Calculated properties

- InGaSb2 (P3m1), +2% biaxial strain in the (0001) plane, other dimensions held: SevenNet-0 (machine-learned potential) lowest optical phonon frequency at Γ (imaginary shown as negative) 42.31 cm⁻¹
- HfMoNi (Imma): PBEsol distance from molybdenum to the furthest atom in its first coordination sphere 2.570 angstrom
- TiSi (Cmmm), -0.8% uniaxial strain along [001]: PBEsol lattice parameter a 3.625 angstrom, unit-cell parameter b 4.141 angstrom, unit-cell edge length c 3.755 angstrom, mass per unit volume 4.476 g cm⁻³, mean nearest-neighbour distance 2.609 angstrom, shortest Si–neighbor distance in the first coordination shell 2.609 angstrom; vs lab value: unstrained TiSi (orthorhombic, Pnma): density = 4.34 g/cm³ (printed as specific gravity)
- MoReS3Se (Pmm2, No. 25), -2.4% (010) biaxial strain: SCAN N(E) within ~0.4 eV of EF 0.370 states/eV per atom
- simple cubic Sb, Pm-3m starting model: PBE+D3(BJ) mass per unit volume 7.105 g cm⁻³, mean nearest-neighbour distance 3.053 angstrom, lattice parameter a 3.053 angstrom, minimum distance from Sb to any other atom 3.053 angstrom; vs lab value: a = 3.16 Å (diffraction); Sb (antimony, A7 (arsenic type), R-3m): density = 6.7 g/cm³
- SbSeTe2Y, 2D slab: HSE06 theoretical VBM–CBM gap 1.59 eV
- Ti6CN5 (P2/m), +3% uniaxial strain along [010], other dimensions held: r²SCAN E(ε) − E(0) 13.49 meV/atom, longitudinal stress in uniaxial tension (+) or compression (−) 15.05 GPa
- AlBSb2 (R3m, No. 160): PBE mass per unit volume 4.821 g cm⁻³, mean nearest-neighbour distance 2.409 angstrom, lattice parameter a 4.052 angstrom, unit-cell edge length c 20.44 angstrom, mean distance between the boron site and the 4 closest atoms 2.408 angstrom